First-principles data

| compound | space group | system | functional | remark | result | measured |
|---|---|---|---|---|---|---|
| tetragonal yttrium cobalt phosphide (Y2Co5P2) | P4/mmm | - | r²SCAN | doubtful | formation energy -0.48 eV atom⁻¹ | - |
| orthorhombic lead oxide (PbO2) | Pnma | (010) in-plane biaxial strain of +0.75% | r²SCAN | - | average volume per atom 13.5 Å³/atom | unstrained PbO2 (P42/mnm): volume = 13.88 Å³/atom (diffraction) |
| CSi7 | R-3m | - | vdW-DF2 | doubtful: it includes the strain energy of another functional's geometry | formation energy 0.39 eV atom⁻¹ | - |
| rhombohedral ordered Mg0.4Zn0.6S0.4Te0.6 | R3m | - | LDA | - | electron effective mass 0.16 m_0 | - |
| orthorhombic ordered Cd0.25Hg0.75S0.25Te0.75 | Pmm2 | in the unit cell of ZnHg3STe3 | GGA-PBEsol | - | mean NN distance 2.638 Å; average distance from the Cd site to its 4 nearest neighbors 2.646 Å | - |
| orthorhombic intermetallic Ru5Al2In | Cmmm | - | PET-OMat-S (machine-learned potential) | - | bulk modulus B_0 203 GPa | - |
| MgZrCu | P4/nmm | - | rev-vdW-DF2 | - | formation energy -0.13 eV atom⁻¹ | - |
| ScTa6Nb2 | P-3m1 | - | r²SCAN | - | DOS within ~0.2 eV of E_F 1.127 states/eV per atom | - |
| tetragonal intermetallic CdIn5Zn2 | I4/mmm | - | r²SCAN | - | density ρ 7.448 g/cm³; mean NN distance 3.167 Å; lattice constant a 6.427 Å; c-axis length 8.822 Å; average distance from the In site to its 14 nearest neighbors 3.358 Å | - |
| monoclinic intermetallic ZrTaAg8 | C2/m | - | r²SCAN | - | lowest zone-center optical phonon frequency (negative if imaginary) 46.96 cm^-1 | - |
| fluorite-type Al2Pt | - | - | r²SCAN | - | average volume per atom 17.1 Å³/atom | volume = 17.20 Å³/atom (diffraction) |
| tetragonal intermetallic TmMn2Sn2 | I4/mmm | in the unit cell of TmMn2Ge2 | r²SCAN | - | net magnetization 1.67 μB per atom | - |
| monoclinic sodium lanthanum scandium telluride (Na2LaScTe4) | P2/m | in the unit cell of Na2YScTe4 | GGA-PBEsol | - | G_Hill 20.39 GPa; Young's modulus (Voigt–Reuss–Hill average) 52.24 GPa; Poisson's ratio (Voigt–Reuss–Hill average) 0.281; longitudinal sound velocity v_l (polycrystalline) 3.581 km/s; aggregate shear-wave velocity V_S 1.976 km/s | - |
| TaMoIrRh | Pmmm | on the lattice of WMoIrRh | GGA-PBEsol | - | bulk modulus B_0 340 GPa | - |
| tetragonal GaCuSeS | P-4 | - | GGA-PBEsol | - | average volume per atom 19.9 Å³/atom | - |
| CoNiAg2 | P-6m2 | - | TM | - | net magnetization 0.53 μB per atom | - |